Calculated properties

ordered Cd$_{0.25}$Hg$_{0.5}$Zn$_{0.25}$Te (P$\bar{4}$m2, #115), +2% biaxial strain in the (110) plane; r2SCAN meta-GGA; theoretical lowest direct bandgap 0.220 eV
Cu4Zn2Si2Se5S3 (P1), +6.75% shear strain between [001] and [100]; GW (G0W0 from HSE06); theoretical lowest direct bandgap 2.140 eV
MgGeO3 (P21/m), +3.6% biaxial strain in the (001) plane; rVV10; theoretical lowest direct bandgap 2.511 eV [experiment: unstrained MgGeO3 (Pbca): optical gap 5.68 eV (polycrystal, 295 K, diffuse reflectance)]
ordered Cs$_{0.5}$Rb$_{0.5}$ZnSb (P$\bar{3}$m1, #164), on the lattice of CsRbZn2As2; HSE06 hybrid DFT; theoretical lowest direct bandgap 1.081 eV
ordered Zn$_{0.5}$Cd$_{0.5}$SnP$_{1.5}$As$_{0.5}$ (P1, #1); SG4; theoretical lowest direct bandgap 0.342 eV
Ba$_3$PbTa$_2$O$_9$ (P$\bar{3}$m1, #164); MN15; theoretical lowest direct bandgap 5.274 eV
SrCdS$_2$O$_8$ (P$\bar{3}$m1, #164); HSE06 hybrid DFT; theoretical lowest direct bandgap 6.099 eV
YGaCO (R-3m); HSE06 hybrid DFT; theoretical lowest direct bandgap 2.612 eV
vanadium pentafluoride (Cc, #9), at 2 GPa; r2SCAN-L; theoretical lowest direct bandgap 3.429 eV
ordered Mg$_{0.5}$Zn$_{0.5}$S (R3m, #160); HSE06 hybrid DFT; theoretical lowest direct bandgap 3.645 eV
ordered Hg$_{0.25}$Zn$_{0.75}$S (P$\bar{4}$3m, #215); evGW0@PBEsol; theoretical lowest direct bandgap 2.199 eV
TiMnRhGe (F$\bar{4}$3m, #216), +1.6% biaxial strain in the (001) plane, other dimensions held; LAK; theoretical lowest direct bandgap 0.707 eV
ordered Cd$_{0.75}$Hg$_{0.25}$Te (P3m1, #156); HSE06 hybrid DFT; theoretical lowest direct bandgap 0.958 eV [experiment: Cd0.75Hg0.25Te (alloy, F-43m): optical gap 1.15 eV (film, electrodeposited as x = 0.72, annealed at 300 C with Hg loss, optical absorption)]
CaZnAsI (R-3m); r2SCAN0; theoretical lowest direct bandgap 2.413 eV
AgF$_2$H (P6$_3$/mmc, #194), +4.5% shear strain between [1-100] and [0001]; HSE06 hybrid DFT; theoretical lowest direct bandgap 3.596 eV
B$_5$N$_4$Sb (I$\bar{4}$, #82); RS-DDH; theoretical lowest direct bandgap 4.040 eV
matlockite-type BaFCl (P4/nmm, #129); DFT-LDA; theoretical lowest direct bandgap 5.152 eV
Cs$_4$AuCuAs$_2$ (C2/m, #12), +0.75% uniaxial strain along [100]; HISS; theoretical lowest direct bandgap 1.820 eV
Ca$_2$Zr$_3$O$_8$ (C2/m, #12); PBE0; theoretical lowest direct bandgap 6.372 eV; G$_{Hill}$ 52.61 GPa; E$_{VRH}$ 137.9 GPa; ν$_{VRH}$ 0.311; v$_L$ (polycrystal) 6.667 km/s; transverse sound velocity v$_t$ of the polycrystalline aggregate 3.494 km/s
ordered Rb$_{0.5}$K$_{0.5}$AuSe$_{0.5}$S$_{0.5}$ (Amm2, #38), +0.5% biaxial strain in the (001) plane; PBEsol+SOC; theoretical lowest direct bandgap 1.954 eV
Ba2Lu2Ag2SeS5 (Cm); DD-RSH-CAM; theoretical lowest direct bandgap 2.487 eV
B$_2$NP (P3m1, #156), +1.5% biaxial strain in the (11-20) plane; DFT (PBEsol) (remark: doubtful: the gap is so narrow that the bands may be crossed or inverted); theoretical lowest direct bandgap 0.643 eV
ordered Rb$_{0.5}$Na$_{0.5}$Mg$_{0.25}$Zn$_{0.75}$As (Fmm2, #42), at 3 GPa; HSE06 hybrid DFT; theoretical lowest direct bandgap 1.203 eV
La$_2$HfO$_5$ (Cmcm, #63); HSEsol+SOC; theoretical lowest direct bandgap 5.002 eV